Calculated properties

DFT (r2SCAN) gives Ni2AlSi (space group Pmc2_1) a volume of 12.3 Å³/atom.

DFT (r2SCAN) gives Li4BeTeBr4 (space group P3m1) a formation energy of -1.45 eV/atom.

DFT (r2SCAN) gives ZrZnAl2 (space group I4/mmm) a formation energy of -0.44 eV/atom.

DFT (r2SCAN) predicts that EuGaSi (space group P-6m2) has a density of 6.26 g/cm³, a cohesive energy of 3.87 eV/atom and a states at Fermi level of 0.50 per eV per atom.

DFT (r2SCAN) predicts that LaAgO3 (space group Pbcm) has a calculated band gap of 1.55 eV.

DFT (r2SCAN) predicts that CaMn2Bi2 (space group P-3m1) has a calculated band gap of 0.51 eV.

hybrid DFT (HSE06) gives Li2Mn3Te4 (space group I-42m) a net magnetic moment of 0.56 μB/atom.

DFT (r2SCAN) predicts that Ba2Ca(BO3)2 (space group R-3m) has a density of 4.72 g/cm³, an energy above competing phases of 5 meV/atom and a cohesive energy of 6.33 eV/atom.

GW (G0W0 from r2SCAN) gives CsCaCl3 (space group P63/mmc) a calculated band gap of 8.73 eV.

DD-r2SCANH with spin-orbit coupling predicts that Cs2Mg(TeO3)2 (space group P-3m1) has a calculated band gap of 6.15 eV.

r2SCANh gives Ba3HgTa2O9 (space group P-3c1) a calculated least direct gap of 4.65 eV, a calculated band gap with spin-orbit coupling of 4.42 eV, a density of 8.40 g/cm³ and an energy above competing phases of 17 meV/atom.

DFT (r2SCAN) gives Cr2Be3Si (space group P6_3/mmc) a density of 4.39 g/cm³, an energy above competing phases of 69 meV/atom, a cohesive energy of 4.04 eV/atom and a states at Fermi level of 0.40 per eV per atom.

rev-vdW-DF2 predicts that SiBrF3 (space group R3m) has a density of 2.38 g/cm³ and an energy above competing phases of 37 meV/atom.

DFT (r2SCAN) predicts that CuP2O6 (copper metaphosphate) (space group C2) has a formation energy of -1.94 eV/atom.

r2SCAN+rVV10 gives Se (space group R-3) a density of 4.82 g/cm³, an energy above competing phases of 25 meV/atom and a cohesive energy of 2.68 eV/atom. Experimentally, it has a density of 4.71 g/cm³ (rhombohedral Se6 (cyclohexaselenium), 293 K, X-ray density, X-ray diffraction). Experimentally, Se (P3121) has a cohesive energy of 52 kcal/mol (enthalpy of atomisation at 298 K).

r2SCAN+U predicts that RaFeO3 (space group C2/c) has a largest atomic moment of 3.22 μB, a magnetisation of 0.00 T and a lead of parallel spins over the best other order of -84.9 meV per magnetic atom.

DFT (PBE) predicts that Hf3Ni2Sn3 (space group Amm2) has a formation energy of -0.44 eV/atom.

hybrid DFT (HSE06) predicts that Bi2AlO2F5 (space group C2/m) has a calculated band gap of 4.71 eV.

DFT (PBE) predicts that FeTaO4 (space group P2/c) has a largest atomic moment of 3.73 μB, a magnetisation of 0.00 T and a lead of parallel spins over the best other order of -57 meV per magnetic atom. Measurements on FeTaO4 (P42/mnm) find an ordered moment of 2.96 μB (for Fe, 77 K).

PBEsol+DMFT at 600 K with no U on the anions, paramagnetic gives NiF3 (space group P312) (double counting: following, kelvin: 600) a paramagnet's gap by DMFT of 1.3 eV, a paramagnet's largest lasting local moment along one axis by DMFT of 1.8 μB and a largest instantaneous local moment along one axis by DMFT of 1.84 μB.

DFT (r2SCAN) predicts that BaAlGe (space group P6_3/mmc) has a calculated band gap of 0.00 eV. Experimentally, BaAlGe (P-6m2) has a band gap of 0 eV (a metal, no gap).

DFT (r2SCAN) gives La5S8I15 (space group P1) a volume of 44.5 Å³/atom.

r2SCAN+U gives O'3-NaNiO2 (space group C2/m) a density of 4.80 g/cm³ and an energy above competing phases of -39 meV/atom. In experiments on it, the density is 4.72 g/cm³ (monoclinic low-temperature form).

r2SCAN+rVV10 gives Li2PdF6 (space group C2/m) a bulk modulus of 33 GPa.

DFT (r2SCAN) predicts that NASICON-type SrZr4(PO4)6 has a calculated least direct gap of 5.22 eV.

DFT (r2SCAN) predicts that LiBH4 (lithium borohydride) (space group P6_3mc) has a calculated band gap of 6.94 eV.

DFT (r2SCAN) gives cubic cesium perchlorate a density of 3.13 g/cm³, an energy above competing phases of 32 meV/atom and a cohesive energy of 2.96 eV/atom. As measured, CsClO4 (Pnma) has a density of 3.33 g/cm³ (277 K).

DFT (r2SCAN) predicts that NaCaMnO4 (space group Fdd2) (remark: the magnetic order is undecided) has a net magnetic moment of 0.29 μB/atom.

HSE06+D3 predicts that Na2LaBiTe4 (space group P2/m) has a volume of 31.4 Å³/atom.

DFT (r2SCAN) predicts that Zr6CuIn2 (space group P-62m) has a formation energy of -0.23 eV/atom.

hybrid DFT (HSE06) predicts that Cd2SeS2I2 (space group Amm2) has a calculated least direct gap of 2.20 eV and a density of 3.97 g/cm³.

DFT (r2SCAN) gives YNpN2 (space group P4/nmm) (remark: the magnetic order is undecided) a net magnetic moment of 0.89 μB/atom.